{"formula": "CrMg2O4", "sg": "I4/mmm, No. 139", "case": "cell parameters taken from Cd2CrO4", "xc": "PBE", "magnetization M [Bohr magnetons per atom]": 0.28}
{"formula": "BiSbSTe2", "sg": "R3m, No. 160", "xc": "optB88-vdW", "lowest optical phonon frequency at Γ (imaginary shown as negative) [cm^-1]": 39.01}
{"formula": "rock-salt rubidium fluoride", "case": "-3% biaxial strain parallel to (110), zero out-of-plane strain", "experiment": "unstrained RbF (Fm-3m): band gap = 10.0 eV (approximate value)", "xc": "PBE", "calculated minimum direct band gap [eV]": 5.819}
{"formula": "wurtzite magnesium sulphide", "case": "initial space group Cmc21", "experiment": "MgS (cubic, Fm-3m): density = 2.68 g/cm³ (theoretical density)", "xc": "PBEsol", "D_calc [g/cm3]": 2.078, "mean nearest-neighbour distance [Å]": 2.444, "unit cell dimension a [Å]": 4.026, "unit-cell edge length c [Å]": 6.418, "shortest Mg nearest-neighbor distance [Å]": 2.444}
{"formula": "ordered PbSi1.5Ge2.5", "sg": "R3m, No. 160", "xc": "PET-MAD-S 1.6 (machine-learned potential)", "remark": "without LO-TO splitting", "highest Γ-point phonon frequency [cm^-1]": 393}
{"formula": "AgW3", "sg": "Cmmm, No. 65", "case": "4.5 GPa", "xc": "PBEsol", "average volume per atom [Å³ per atom]": 15.6}
{"formula": "ordered Ba3Si0.5Ge0.5O5", "sg": "I-42m, No. 121", "case": "+1% biaxial strain parallel to (110), zero out-of-plane strain", "xc": "PBEsol", "remark": "doubtful", "hole effective mass (harmonic mean over directions) [m0]": 1.145}
{"formula": "CoTe", "sg": "P63/mmc", "experiment": "density = 8.77 g/cm³ (B8), a = 3.9, c = 5.37 Å (NiAs type (B8))", "xc": "PBE", "D_calc [g/cm3]": 8.717, "mean nearest-neighbour distance [Å]": 2.630, "unit cell dimension a [Å]": 3.933, "unit-cell edge length c [Å]": 5.307, "mean distance d_avg of the 6 nearest atoms from the Co site [Å]": 2.630}
{"formula": "GaIn6SbAs6", "sg": "R3m, No. 160", "case": "0.5 GPa", "xc": "r²SCAN", "remark": "doubtful: the gap is so narrow that the bands may be crossed or inverted", "calculated minimum direct band gap [eV]": 0.028}
{"formula": "zinc-blende CdSe", "sg": "F-43m", "case": "+3% uniaxial strain along [001]", "experiment": "unstrained CdSe (sphalerite, F-43m): band gap = 1.7 eV (300 K, direct)", "xc": "GW (G₀W₀@LDA)", "calculated E_gap [eV]": 0.95}
{"formula": "GaAuTe2", "sg": "R-3m, No. 166", "xc": "PET-OMat-S (machine-learned potential)", "E_f [eV/atom]": -0.13}
{"formula": "Ni3Sn2Sb2", "sg": "C2/m", "case": "+1.5% shear strain between [010] and [100]", "xc": "PBEsol", "D(E) averaged from about 0.2 eV below to about 0.2 eV above E_F [states/eV per atom]": 0.432, "energy relative to the unstrained structure [meV/atom]": 0.632, "tangential stress [GPa]": 0.762}
{"formula": "BiSnSbSe4", "case": "two-dimensional crystal", "xc": "PET-MAD-S 1.6 (machine-learned potential)", "lowest optical phonon frequency at Γ (imaginary shown as negative) [cm^-1]": 29.25}
{"formula": "manganese(II) telluride (MnTe)", "sg": "P6_3/mmc, No. 194", "case": "biaxially strained by +1% in the (11-20) plane", "experiment": "unstrained MnTe (P63/mmc): volume = 24.89 Å³/atom (diffraction)", "xc": "PBEsol", "average volume per atom [Å³ per atom]": 21.8}
{"formula": "MoSi2-type AlAu2", "xc": "PBEsol", "D(E) averaged from about 0.2 eV below to about 0.2 eV above E_F [states/eV per atom]": 0.237, "mean Fermi speed [10⁵ m/s]": 11.62}
{"formula": "lithium antimonate (LiSbO3)", "sg": "R-3, No. 148", "xc": "HSE06@PBE", "calculated minimum direct band gap [eV]": 4.680}
{"formula": "Mo3S5Te", "case": "two-dimensional crystal, biaxially strained in plane by +2%", "xc": "PBEsol", "calculated E_gap [eV]": 1.33}
{"formula": "Al4AuMn", "sg": "I422, No. 97", "case": "under uniaxial strain of +1.5% in the [001] direction, other dimensions fixed", "xc": "PBE", "remark": "doubtful", "energy relative to the unstrained structure [meV/atom]": 1.877}
{"formula": "antiperovskite InLa3N", "sg": "Pm-3m, No. 221", "case": "biaxially strained by -2% in the (001) plane", "xc": "optB88-vdW", "remark": "doubtful: the pseudopotential, basis or grid may have caused an error; without LO-TO splitting", "highest Γ-point phonon frequency [cm^-1]": 338}
{"formula": "TiMg2GeO6", "sg": "R3, No. 146", "case": "-0.5% [0001] uniaxial strain", "xc": "LDA", "average electron effective mass [m0]": 1.39}
{"formula": "PZO (PbZrO3)", "sg": "Amm2, No. 38", "xc": "PBE", "calculated minimum direct band gap [eV]": 2.947}
{"formula": "TiCo6SiGe5", "sg": "P6mm, No. 183", "xc": "PBEsol", "D(E) averaged from about 0.4 eV below to about 0.4 eV above E_F [states/eV per atom]": 0.772, "spin polarization P close to the Fermi level [%]": -0.30, "largest single-site spin moment (m_max) [μB]": 0.129}
{"formula": "Ir6Nd8Gd", "sg": "R-3, No. 148", "xc": "PBE+U", "average volume per atom [Å³ per atom]": 25.8}
{"formula": "HgMnPb2O4", "sg": "P4/mmm, No. 123", "xc": "PBE", "E_f [eV/atom]": -1.11}
{"formula": "Ge5Si7", "sg": "Cm, No. 8", "xc": "LDA", "calculated E_gap [eV]": 0.35}
{"formula": "ZrFe6Ge6", "sg": "P6/mmm", "case": "+1.2% biaxial strain in the (11-20) plane", "experiment": "unstrained ZrFe6Ge6 (P6/mmm): ordered moment = 1.96 μB (for Fe, 2 K, powder neutron diffraction)", "xc": "PBEsol", "D(E) averaged from about 0.4 eV below to about 0.4 eV above E_F [states/eV per atom]": 0.998, "spin polarization P close to the Fermi level [%]": -35.78, "largest single-site spin moment (m_max) [μB]": 1.456, "energy relative to the unstrained structure [meV/atom]": 3.857, "average in-plane stress (tensile positive) [GPa]": 3.768}
{"formula": "ordered Mg2Sn0.25Si0.25Ge0.5", "sg": "I4/mmm, No. 139", "xc": "optB88-vdW", "remark": "doubtful: it includes the strain energy of another functional's geometry", "E_f [eV/atom]": -0.27}
{"formula": "ordered Na0.5K0.5NbO3", "sg": "R3, No. 146", "experiment": "Na0.5K0.5NbO3 (alloy, Amm2): bulk modulus = 120.3 GPa (98% dense, resonant ultrasound spectroscopy)", "xc": "SevenNet-l3i5 (machine-learned potential)", "bulk modulus B_0 [GPa]": 106}
{"formula": "IGZO (InGaZnO4)", "sg": "R3m, No. 160", "experiment": "InGaZnO4 (R-3m): density = 6.1 g/cm³ (single crystal, epitaxial film, X-ray reflectivity)", "xc": "PBEsol", "unit cell dimension a [Å]": 3.318, "unit-cell edge length c [Å]": 25.80, "D_calc [g/cm3]": 6.359, "mean nearest-neighbour distance [Å]": 1.985, "minimum first-shell coordination distance d_min of In [Å]": 2.190, "largest In–ligand distance in the first coordination shell [Å]": 2.196}
{"formula": "CrCoNaF6", "sg": "P4_2nm, No. 102", "xc": "PBE+U", "magnetization M [Bohr magnetons per atom]": 0.67}
{"formula": "ordered Hf0.5Zr0.5N", "sg": "C2/m, No. 12", "case": "biaxially strained by +0.8% in the (010) plane", "xc": "MACE-MPA-0 (machine-learned potential)", "energy relative to the unstrained structure [meV/atom]": 2.100, "average in-plane stress (tensile positive) [GPa]": 3.479}
{"formula": "PtNi3Si4", "sg": "Cmc21", "case": "-0.8% uniaxial strain along [010]", "xc": "GFN1-xTB (tight binding)", "remark": "doubtful: it relaxed to a cell whose proportions differ from the given one's by over 8%", "average volume per atom [Å³ per atom]": 14.6}